Simulation summary

Crystal & Symmetry & System & Theory & Remark & Result & measured \\
\hline
Ti3S3Se2Te & R3 & at 1.5 GPa & r2SCAN+D3(BJ) & - & relative volume variation -3.960 % & - \\
diamond (C) & - & biaxially strained by -3% in the (110) plane & PET-OMat-S+D3(BJ) (machine-learned potential) & - & volume per atom 5.3 Å³/atom & unstrained C (Fd-3m): volume 5.67 Å³/atom (313 K, diffraction) \\
BaCdOS & P63mc & - & r2SCAN meta-GGA & - & cell parameter a 4.215 Å; unit cell dimension c 12.46 Å; ρ 5.162 g cm⁻³; mean nearest-neighbour (NN) spacing 2.357 Å & - \\
Pd3Cu2Ge & Cmmm & -1% uniaxial strain along [010] & HSE06 hybrid DFT & - & volume per atom 13.8 Å³/atom & - \\
InSbS4 & P2/m & -1.5% uniaxial strain along [010], other dimensions held & MACE-MPA-0+D3(BJ) (machine-learned potential) & doubtful: it relaxed to a cell whose proportions differ from the given one's by over 8% & elastic strain energy 1.977 meV per atom; uniaxial tensile stress (negative in compression) -1.978 GPa & - \\
TiN & P$\bar{6}$m2 & with the lattice vectors of MoN & r2SCAN meta-GGA & - & total magnetic moment per atom 0.43 μB/atom & - \\
Ni2AuIn & P4/mmm & - & HSE06 hybrid DFT & - & E$_{form}$ -0.12 eV per atom & - \\
VNi & Cmmm & - & vdW-DF2 & - & density of states within about 0.2 eV of the Fermi energy 1.516 states/eV per atom; mean Fermi velocity ⟨v$_F$⟩ 1.985 10⁵ m/s & - \\
Ta$_4$CoSi & I422 & - & HSE06 hybrid DFT & - & density of states within about 0.4 eV of the Fermi energy 0.639 states/eV per atom; max. Γ phonon freq. (computed cell) 435.1 cm⁻¹; excess enthalpy over a mechanical mixture of I4/mcm Ta$_2$Si and I4/mcm Ta$_2$Co -23.00 meV per atom & - \\
tetragonal scheelite BiVO$_4$ & I4$_1$/a & biaxially strained by -2% in the (001) plane & GW (G0W0 from PBEsol) & - & calculated smallest valence-to-conduction band gap at the same k-point 3.591 eV & - \\
Y3LuGa4 & Cm & - & SG4 & - & E$_{form}$ -0.69 eV per atom & - \\
MgBeCu$_2$F$_8$ & P$\bar{1}$ & - & SevenNet-l3i5 (machine-learned potential) & - & volume per atom 10.6 Å³/atom & - \\
LiAgAl$_2$Se$_3$Te & P1 & - & DFT (PBEsol) & - & E$_{form}$ -0.73 eV per atom & - \\
FeRh$_3$Al$_2$ & P4/mmm & +1.5% uniaxial strain parallel to [100] & PBEsol+DMFT & - & calculated band gap 0.00 eV & - \\
MoNi$_2$ & Cmcm & - & OFR2 & - & calculated band gap 0.00 eV & - \\
Cs$_2$HgSnS$_4$ & C2 & - & PET-OMat-S (machine-learned potential) & - & volume per atom 34.2 Å³/atom & - \\
Rh7Ga & Fm-3m & +2.4% uniaxial strain along [001], other dimensions held & HSE06 hybrid DFT & without LO-TO splitting & top zone-centre optical mode 249 cm⁻¹ & - \\
B$_5$P$_3$AsSb & R3m & - & r2SCAN meta-GGA & - & volume per atom 13.3 Å³/atom & - \\
Cs$_5$AgO$_2$Te & P4/mmm & - & DFT (PBEsol) & - & volume per atom 37.6 Å³/atom & - \\
SrMgZnGa2 & I-4m2 & at 1 GPa & r2SCAN meta-GGA & - & density of states within about 0.2 eV of the Fermi energy 0.389 states/eV per atom & - \\
CaMn$_2$As$_2$ & P$\bar{3}$m1 & biaxially strained by +3% in the (0001) plane & PBEsol+DMFT & not the ground state & largest local d moment surviving at long times in the paramagnet 4.120 Bohr magnetons; max. instantaneous d moment 4.192 Bohr magnetons & - \\
ordered Mg$_{0.5}$Zn$_{0.5}$NaF$_3$ & Fm$\bar{3}$m & - & LAK & doubtful: it includes the strain energy of another functional's geometry & E$_{form}$ -3.19 eV per atom & - \\
CoW & Pm$\bar{3}$m & with the lattice vectors of CoFe & HSE06 hybrid DFT & - & density of states within about 0.2 eV of the Fermi energy 0.457 states/eV per atom; spin polarisation of the electronic states near the Fermi level 14.52 %; maximum site-projected spin moment 1.861 Bohr magnetons & - \\
GeSb$_2$Te$_4$ & R3m & biaxially strained by -1% in the (0001) plane & r2SCAN+rVV10 & - & (0001) out-of-plane strain 0.799 % & - \\